When tetragonal Al4Ru5Ti (P4/mmm) is calculated with MS-PBEl, the volume is 13.6 Å³/atom.

When CsCl-type CdO is calculated with optPBE-vdW, the volume is 12.8 Å³/atom. Experimentally, CdO (Fm-3m) has a volume of 12.95 Å³/atom (diffraction).

We ran DFT (PBEsol) on rhombohedral AlNi2PtSc4 (R-3m) and found that its elastic constant C33 is 169.3 GPa, its elastic constant C44 is 36.26 GPa, its Poisson's ratio (Hill average) is 0.344, its longitudinal speed of sound in a polycrystal is 5.074 km/s, its transverse speed of sound in a polycrystal is 2.471 km/s and its elastic Debye temperature is 322.7 K.

When tetragonal AlLiSe2 (I-42d) (uniaxial [100] strain of -2.4%, laterally clamped) is calculated with DFT-LDA, the calculated band gap is 2.76 eV. In the lab, unstrained AlLiSe2 (Pna21) shows a band gap of 3.6 eV (powder, optical band gap).

We ran r2SCAN meta-GGA on tetragonal Tl2WOF5 (I4mm) and found that its calculated band gap is 0.00 eV.

When orthorhombic W2VSi6 (Immm) (pressurized to 12 GPa) is calculated with rev-vdW-DF2, the volume is 12.7 Å³/atom.

When trigonal Pt4ZrSe8Te2 (P3m1) (with the lattice vectors of VPt4Se8Te2) is calculated with HSE06+D3(BJ), the density of states within about 0.4 eV of the Fermi level is 0.207 states/eV per atom.

We ran N12-SX on C13H6Cl2N3O2 (P21/c) and found that its calculated smallest direct gap is 1.145 eV.

We ran HSE06+D3 on orthorhombic CS2 (Pbcn) (pressurized to 2 GPa) and found that its electron effective mass is 1.01 m_e.

When orthorhombic UGe2 (Cmmm) ((100) biaxial strain, ε = +3%) is calculated with DFT-LDA, the density of states within about 0.2 eV of the Fermi level is 1.892 states/eV per atom, the spin polarisation near the Fermi level is 60.02 %, the largest spin moment on one atom is 1.345 μB, the energy relative to the unstrained cell is 16.63 meV/atom and the mean in-plane stress, positive in tension is 4.275 GPa. Experimentally, unstrained UGe2 (orthorhombic, Cmmm) has an ordered moment of 1.4 μB (for U, quoted from earlier experiment).

We ran BEEF-vdW on cubic AlHf7N2 (Fm-3m) (with the lattice vectors of Ti7AlN2) and found that its Poisson's ratio (Hill average) is 0.325, its longitudinal speed of sound in a polycrystal is 5.832 km/s, its transverse speed of sound in a polycrystal is 2.967 km/s and its elastic Debye temperature is 407.6 K.

We ran r2SCAN meta-GGA on orthorhombic AlTaF5 (Immm) (remark: doubtful: a missing or small moment may come from starting with too little spin, or none) and found that its density is 5.667 g/cm³, its mean distance to the nearest neighbour is 1.852 Å, its lattice constant a is 3.646 Å, its lattice constant b is 6.318 Å, its lattice constant c is 7.707 Å and its mean distance from the Ta site to its 6 nearest neighbours is 2.181 Å.

We ran r2SCAN meta-GGA on MnFeGe (Pmmn) and found that its magnetic moment is 1.83 μB/atom.

We ran DFT (PBEsol) on NaGaW2O8 (P-3m1) and found that its bulk modulus is 51 GPa.

When Co4Pd4Pt5 (I4/m) is calculated with vdW-DF-cx+SOC, the density of states within about 0.4 eV of the Fermi level is 1.183 states/eV per atom, the largest spin moment on one atom is 1.923 μB and the largest orbital moment on one atom, in size is 0.071 μB.

We ran r2SCAN meta-GGA on orthorhombic IrCoTa (Pmmm) and found that its calculated band gap is 0.00 eV.